* rhombohedral Al2Cu3Co2 (R3m, #160): EAM (force field) Hill shear modulus 30.29 GPa, Hill Young's modulus EH 81.15 GPa, elastic constant C11 131.6 GPa, elastic constant C12 60.94 GPa, elastic constant C13 49.99 GPa, elastic constant C33 177.2 GPa
* trigonal Ga4TeSeS2 (P3m1, #156): PBEsol0 calculated band gap 1.19 eV
* hexagonal NbTa5N6 (P-62m, #189): r2SCAN atomic volume 11.4 Å^3/atom
* TaW2ReSe8 (Pmm2), +1.6% uniaxial strain along [001]: r²SCAN+rVV10 net spin moment 0.03 μB per atom
* hexagonal FeMnEu3C6 (P6_3/m, #176): PBE+U largest atomic spin magnetic moment 6.700 μB
* orthorhombic TiZnMnO4 (Imma, #74), uniaxially strained by -0.75% along [001]: PBE density of states within about 0.4 eV of the Fermi energy 0.324 states/eV per atom, spin polarization P close to the Fermi level 48.05 %, largest atomic spin magnetic moment 3.837 μB, strain-induced change in total energy 0.316 meV atom⁻¹, uniaxial stress (tension positive) -0.923 GPa
* monoclinic ordered Ga0.5Al0.5Sb (Cm, #8), uniaxially strained by +3.6% along [100]: PET-OMAD-S (machine-learned potential) strain-induced change in total energy 9.234 meV atom⁻¹, uniaxial stress (tension positive) 2.846 GPa
* cubic rubidium trifluorozincate, (110)-plane biaxial strain: +2%: GW (G0W0@LDA) calculated smallest direct gap 8.515 eV
* fcc nickel, FM state: r2SCAN density of states within about 0.4 eV of the Fermi energy 1.209 states/eV per atom, spin polarization P close to the Fermi level -75.96 %, largest atomic spin magnetic moment 0.747 μB, Drude ħω_p (rms average over x, y and z) 7.755 eV, direction-averaged resistivity scaling figure of merit (ρ0λ) 4.434 10⁻¹⁶ Ω m² [observed: Ni (Fm-3m): ordered moment 0.6 μB (for Ni, reduced to saturation at 0 K), plasma energy 4.88 eV (Drude fit by eye to infrared optical constants), product of resistivity and mean free path 18.3 10⁻¹⁶ Ω m² (film, 295 K, by Fuchs' model, Fuchs-Sondheimer fit of resistivity against thickness)]
* orthorhombic Co3RuSi8 (Cmmm, #65): PET-OMat-S (machine-learned potential) lowest zone-centre optic mode frequency (negative when imaginary) 80.21 cm-1
* trigonal Al3P2As (P3m1, #156), uniaxially strained by +0.5% along [0001]: GW (G0W0@PBE) calculated smallest direct gap 3.141 eV
* TaNbO5 (Pm), -1.5% biaxial strain in the (001) plane: MACE-MPA-0 (machine-learned potential) (remark: doubtful) strain-induced change in total energy 8.532 meV atom⁻¹, mean in-plane normal stress in the tension-positive convention -6.035 GPa
* hexagonal HgSbTe2 (P-6m2, #187): SevenNet-0 (machine-learned potential) Hill shear modulus 5.11 GPa, Hill Young's modulus EH 14.53 GPa, isotropic Poisson ratio (VRH) 0.423
* trigonal ordered Sn0.625Si0.375 (P3m1, #156): r2SCAN theoretical density 4.825 g/cc, mean nearest-neighbour distance 2.631 angstrom, cell parameter a 4.332 angstrom, lattice parameter c 14.35 angstrom, average Sn-site bond length (4 nearest neighbors) 2.717 angstrom
* trigonal ordered CdSe0.5Te0.5 (P3m1, #156): AM05 (remark: doubtful: it includes the strain energy of another functional's geometry) energy relative to the R3m phase 2.53 meV atom⁻¹
* cubic lanthanum hexaboride (Pm-3m, #221), at 2 gigapascals: rSCAN density of states within about 0.2 eV of the Fermi energy 0.123 states/eV per atom
* tetragonal lithium tetrathiophosphate (I-42m, #121), uniaxially strained by -2% along [110]: PBEsol (remark: doubtful) me* 1.03 m_e
* rhombohedral PtNi (R-3m, #166): SCAN density of states within about 0.2 eV of the Fermi energy 0.381 states/eV per atom, Fermi velocity averaged over the Fermi surface 7.649 10⁵ m/s, spin polarization P close to the Fermi level -8.27 %, largest atomic spin magnetic moment 1.088 μB [observed: Ni0.5Pt0.5 (alloy, Fm-3m): ordered moment 0.28 μB (for Ni, magnetic diffuse neutron scattering)]
* PbBi2Te4 (I-4m2): PBE cell parameter a 6.373 angstrom, lattice parameter c 12.76 angstrom, theoretical density 7.280 g/cc, mean nearest-neighbour distance 3.144 angstrom [observed: PbBi2Te4 (trigonal, R-3m): density 7.92 g/cm³]
* rhombohedral ScTlSe2 (R-3m, #166): PBE (remark: doubtful) me* 0.85 m_e
* tetragonal SnTiBa2O6 (P4/mmm, #123), uniaxially strained by +0.75% along [100]: SevenNet-0 (machine-learned potential) atomic volume 13.9 Å^3/atom
* hcp Pd (P63/mmc): EAM (force field) Hill shear modulus 50.13 GPa, Hill Young's modulus EH 138.5 GPa, elastic constant C11 278.1 GPa, elastic constant C12 173.0 GPa, elastic constant C13 136.4 GPa, elastic constant C33 304.1 GPa [observed: Pd (Fm-3m): shear modulus 44.1 GPa (polycrystal, 293 K); Pd (fcc, Fm-3m): Young's modulus 121 GPa (293 K, dynamic)]
* La2ScTiO6 (P4/mmm): MACE-MPA-0 (machine-learned potential) (remark: without LO-TO splitting) highest-frequency Γ mode without LO–TO splitting 690 cm-1
* Cd3Br4Cl2 (P-1), -1.2% biaxial strain in the (100) plane: rev-vdW-DF2 me* 0.28 m_e
* tetragonal Cd3F2Br4 (I4/mmm, #139), (001)-plane biaxial strain: +0.8%: PBEsol atomic volume 30.0 Å^3/atom
* MgGeO2 (Amm2): PBE theoretical density 4.117 g/cc, mean nearest-neighbour distance 2.088 angstrom, cell parameter a 4.156 angstrom, b 4.152 angstrom, lattice parameter c 18.08 angstrom, average Ge-site bond length (6 nearest neighbors) 2.420 angstrom
* orthorhombic TiWO4 (Cmmm, #65), uniaxially strained by +1% along [001]: PBEsol atomic volume 10.8 Å^3/atom
* trigonal AlGa2P2N (P3m1, #156), (11-20)-plane biaxial strain: -1%: r²SCAN+D3(BJ) atomic volume 16.9 Å^3/atom
* MgPb2S3 (Pmn21): PBE calculated band gap 0.90 eV
* LuGaSb (Imma): MACE-MPA-0 (machine-learned potential) (remark: doubtful: it relaxed to a cell whose proportions differ from the given one's by over 8%) bulk modulus 45 GPa
* orthorhombic barium dichloride (Pnma, #62), -2.25% equibiaxial strain in (100), other strain components zero: PBEsol me* 0.66 m_e
* hexagonal VCrS4 (P-6m2, #187), (0001)-plane biaxial strain: -1.5%: LDA density of states within about 0.2 eV of the Fermi energy 0.476 states/eV per atom, largest atomic spin magnetic moment 0.000 μB, strain-induced change in total energy 5.706 meV atom⁻¹, mean in-plane normal stress in the tension-positive convention -4.126 GPa